RS-DDH predicts that Hf_Y (next to 1 Cl) in Y2I2Cl in C2/m (1 of 12 replaced) has a computed largest Eg near the Fermi energy of 1.070 eV, a computed energy gap between occupied and unoccupied states of 1.070 eV, a total spin magnetic moment of the cell of 1 μB and a largest on-site spin moment of 0.449 μB. In experiments on undoped Sr2CaMoO6 (P21/c), the optical gap is 2.7 eV (at room temperature, from the onset of optical absorption). r2SCAN predicts that Ag substituting for Ca in Sr2CaMoO6 in P21/c (1 in 4) has a computed largest Eg near the Fermi energy of 1.210 eV and a computed energy gap between occupied and unoccupied states of 0.041 eV. PBEsol gives V_Te⁰ (site 1 of 2) in Pb3SSeTe in P3m1 (36 atoms per supercell) (remark: doubtful) a computed largest Eg near the Fermi energy of 0.268 eV. HSE06+D3(BJ) gives ordered GeS1.5Se0.5 in Cm a computed largest Eg near the Fermi energy of 2.686 eV and a computed energy gap between occupied and unoccupied states of 2.686 eV. optB86b-vdW predicts that O_i⁰ in SrAsH in R3m (48 atoms per supercell) has a computed largest Eg near the Fermi energy of 0.724 eV and a computed energy gap between occupied and unoccupied states of 0.724 eV. HSE06 predicts that Cd_Cu in CuIn2PSe2 in I-4m2 (1 of 5 replaced) has a computed largest Eg near the Fermi energy of 0.697 eV and a computed energy gap between occupied and unoccupied states of 0.000 eV. DD-r²SCANH predicts that S_O (site 1 of 14) in lanthanum disilicate in P1 (1 of 28 replaced) has a computed largest Eg near the Fermi energy of 6.738 eV and a computed energy gap between occupied and unoccupied states of 6.738 eV. HSE06+D3(BJ) gives I_Te (6-fold site) in Te4O9 in R-3 (1 of 8 replaced) a computed largest Eg near the Fermi energy of 1.238 eV, a computed energy gap between occupied and unoccupied states of 0.732 eV, a total spin magnetic moment of the cell of 1 μB and a largest on-site spin moment of 0.175 μB. In experiments on Ba3In2O6 (I4/mmm), the band gap is 2.8 eV (tetragonal, powder). r²SCAN+SOC gives Ba3In2O6 in I4/mmm a computed largest Eg near the Fermi energy of 1.363 eV and a computed energy gap between occupied and unoccupied states of 1.363 eV. Experiment gives undoped Cu2ZnSiTe4 (stannite, I-42m) a band gap of 1.47 eV (300 K, direct). r²SCAN+D3(BJ)-ATM predicts that a vanadium atom occupying a zinc lattice site in stannite-type Cu2ZnSiTe4 (1 of 5 replaced) has a computed largest Eg near the Fermi energy of 0.360 eV. HSE06 predicts that a neutral S vacancy (5-fold site) in CsLiMgS2 in C2/m (30-atom cell) has a computed largest Eg near the Fermi energy of 2.073 eV and a computed energy gap between occupied and unoccupied states of 2.052 eV. DD-r²SCANH predicts that Br_Pd⁰ in K5PdO2Br in P4/mmm (36 atoms per supercell) has a computed largest Eg near the Fermi energy of 1.733 eV, a computed energy gap between occupied and unoccupied states of 0.000 eV, a total spin magnetic moment of the cell of 1 μB and a largest on-site spin moment of 0.027 μB. HISS predicts that an isolated sheet of titanium dibromide has a computed largest Eg near the Fermi energy of 0.703 eV and a computed energy gap between occupied and unoccupied states of 0.703 eV. Experiment gives undoped BiTaO4 (P-1) a band gap of 2.77 eV (powder, UV-visible diffuse reflectance). mTASK predicts that Ru_Ta (site 1 of 2) in triclinic bismuth tantalate (1 of 4 replaced) has a computed largest Eg near the Fermi energy of 1.339 eV and a computed energy gap between occupied and unoccupied states of 1.339 eV. Experiment gives MgMoO4 (C2/m) an optical gap of 4.97 eV (the energy at which the edge's Urbach tails converge, from 100 to 500 K, by optical absorption, on a single crystal). MN15 predicts that Ag_Mo in wolframite-type magnesium molybdate (1 of 4 replaced) (remark: doubtful) has a computed largest Eg near the Fermi energy of 2.785 eV. r²SCAN+rVV10 predicts that S substituting for Se in CrSeI in P21/m (1 in 8) has a computed largest Eg near the Fermi energy of 0.963 eV and a computed energy gap between occupied and unoccupied states of 0.963 eV. HSE12s gives an isolated sheet of Cu2MoSe4 a computed largest Eg near the Fermi energy of 1.627 eV and a computed energy gap between occupied and unoccupied states of 1.627 eV. HSE06+D3(BJ) gives ordered VPtS1.5Se2.5 in Cm a computed largest Eg near the Fermi energy of 0.428 eV, a computed energy gap between occupied and unoccupied states of 0.428 eV and a largest on-site spin moment of 1.230 μB. r2SCAN gives Li_Sn in Ag2SnTiS4 in Pmn21 (1 of 4 replaced) (remark: doubtful: the moment doesn't fit the electron count, so bands are partly filled on this k-mesh) a computed largest Eg near the Fermi energy of 0.805 eV and a computed energy gap between occupied and unoccupied states of 0.000 eV. Experimentally, undoped Sb2S3 (orthorhombic, Pnma) has a band gap of 1.7 eV (300 K). PBEsol predicts that a vanadium atom occupying an antimony lattice site (3-fold site) in stibnite antimony trisulfide in Pnma (1 of 16 replaced) (remark: doubtful) has a computed largest Eg near the Fermi energy of 0.353 eV. DSH gives Ag substituting for Ca in RbCaH3 in Pm-3m (1 in 8) (remark: doubtful: the k-mesh, or the interpolation on it, may be too coarse) a computed largest Eg near the Fermi energy of 1.832 eV, a computed energy gap between occupied and unoccupied states of 1.832 eV, a total spin magnetic moment of the cell of 1 μB and a largest on-site spin moment of 0.244 μB. r²SCAN0 predicts that Cu_Mg⁰ (6-fold site) in Mg2Co3CuO8 in R3m (28 atoms per supercell) (remark: doubtful: the run may have ended in a false, metastable or unconverged electronic or spin state) has a computed largest Eg near the Fermi energy of 1.402 eV, a computed energy gap between occupied and unoccupied states of 0.000 eV, a total spin magnetic moment of the cell of 1 μB and a largest on-site spin moment of 1.029 μB. As measured, undoped InGaO3 (β-Ga2O3 type, C2/m) has a band gap of 3.3 eV (approximate). DD-r²SCANH gives Pd_In in InGaO3 II (1 of 8 replaced) (remark: doubtful) a computed largest Eg near the Fermi energy of 3.095 eV. HSE06 predicts that V_Y⁰ in Y6UO12 in R-3 (38 atoms per supercell) has a computed largest Eg near the Fermi energy of 1.693 eV, a computed energy gap between occupied and unoccupied states of 0.688 eV, a total spin magnetic moment of the cell of 3 μB and a largest on-site spin moment of 0.727 μB. DD-r²SCANH predicts that ordered Hf0.5Zr0.5O2 in I41md has a computed largest Eg near the Fermi energy of 6.688 eV and a computed energy gap between occupied and unoccupied states of 6.688 eV. DSH predicts that Cd4AsSe2I in I-42m has a computed largest Eg near the Fermi energy of 1.554 eV and a computed energy gap between occupied and unoccupied states of 1.554 eV. HSE06+D3(BJ) gives a neutral Li interstitial in HfZr3Se8 in R-3m (24-atom cell) a computed largest Eg near the Fermi energy of 0.829 eV and a computed energy gap between occupied and unoccupied states of 0.000 eV. LDA gives Cl substituting for S in Rb4SSe in P4/mmm (25% Cl) a computed largest Eg near the Fermi energy of 1.402 eV and a computed energy gap between occupied and unoccupied states of 0.000 eV. In the lab, ScNbO4 (P2/c) shows a band gap of 4.8 eV (monoclinic wolframite-type, powder, UV-vis diffuse reflectance). RS-DDH predicts that wolframite-type ScNbO4 in P2/c has a computed largest Eg near the Fermi energy of 5.487 eV and a computed energy gap between occupied and unoccupied states of 5.487 eV. In experiments on undoped GaSe (P63/mmc), the band gap is 1.92 eV (powder, diffuse reflectance). HSE06+D3(BJ) predicts that B substituting for Ga in beta-GaSe in P63/mmc (1 in 16) has a computed largest Eg near the Fermi energy of 1.659 eV and a computed energy gap between occupied and unoccupied states of 1.659 eV. HSE06+D3(BJ) predicts that H_i⁰ in CoC4N2H8O4 in C2/m (38 atoms per supercell) (remark: doubtful) has a computed largest Eg near the Fermi energy of 2.576 eV. HSE06 predicts that CuPN2 in I-42d has a computed largest Eg near the Fermi energy of 3.315 eV and a computed energy gap between occupied and unoccupied states of 3.315 eV.